AlN [F-43m] / PET-OMat-S (machine-learned potential) / volume per atom: 11 Å^3/atom; vs expt.: AlN (P63mc): volume 10.43 Å³/atom (diffraction)
TlCdI3 [Cmcm] / DFT-r2SCAN / ΔEf: -0.9 eV per atom
AlNb2N3 [C2/m, #12] / DFT-PBEsol / D_calc: 7.201 g/cm³ / mean nearest-neighbour (NN) spacing: 2.066 angstrom / unit-cell edge length a: 10.36 angstrom / unit-cell edge length b: 2.944 angstrom / c lattice constant: 8.550 angstrom / angle between the a and c axes of the conventional cell: 115.6 deg
CdLi [Pm-3m, #221] / revPBE / density of states within about 0.2 eV of the Fermi energy: 0.336 states/eV per atom / Fermi-surface average of vF: 10.96 10⁵ m/s
TiZrCa2O4S2 [I4mm, #107] / MACE-MPA-0 (machine-learned potential) / polycrystalline shear modulus in the Voigt-Reuss-Hill approximation: 41.26 GPa / Young's modulus (Voigt–Reuss–Hill average): 106.9 GPa / elastic stiffness c11: 194.3 GPa / elastic stiffness c12: 47.04 GPa / elastic stiffness c13: 56.68 GPa / elastic stiffness c33: 102.8 GPa
In3Tl4Co3 [Im-3m, #229] / DFT-PBE / volume per atom: 22 Å^3/atom
ZnHgSeTe [R3m, #160] / PET-MAD-S 1.6+D3(BJ) (machine-learned potential) / bulk modulus: 48 GPa
Ti4MoZr3Si8 [Pmm2, #25] / revPBE / calculated energy gap: 0.0 eV
SnBi2CrO6 [R3, #146] / SevenNet-0 (machine-learned potential) / elastic stiffness c11: 138.2 GPa / elastic stiffness c12: 110.5 GPa / elastic stiffness c13: 39.15 GPa / elastic stiffness c33: 72.78 GPa / elastic stiffness c44: 6.85 GPa
CuPt-ordered InGaSb2 [R3m] / DFT-PBEsol / lowest zone-center optical phonon frequency (negative if imaginary): 33.95 cm⁻¹
Sc2SnTe4, atomically thin sheet / DFT-HSE06 / ionisation energy: 5.3 eV
InNi2Sb [P21, #4] / DFT-r2SCAN (remark: doubtful) / ΔEf: 0.0 eV per atom
SnGeSi2O8 [Cmm2, #35] / DFT-PBEsol (remark: doubtful: it includes the strain energy of another functional's geometry) / ΔEf: -2.2 eV per atom
ZnSnO2 [Pmm2], at 6 GPa / PBE+D3(BJ) / volume per atom: 14 Å^3/atom
TlLaMg [P-62m, #189], +0.8% uniaxial deformation along [11-20] / DFT-PBEsol / ⟨ε⊥⟩: -0.206 %
trizinc diantimonide (Zn3Sb2) [Pn-3m, #224], external pressure of 3 GPa / DFT-PBEsol / volume per atom: 23 Å^3/atom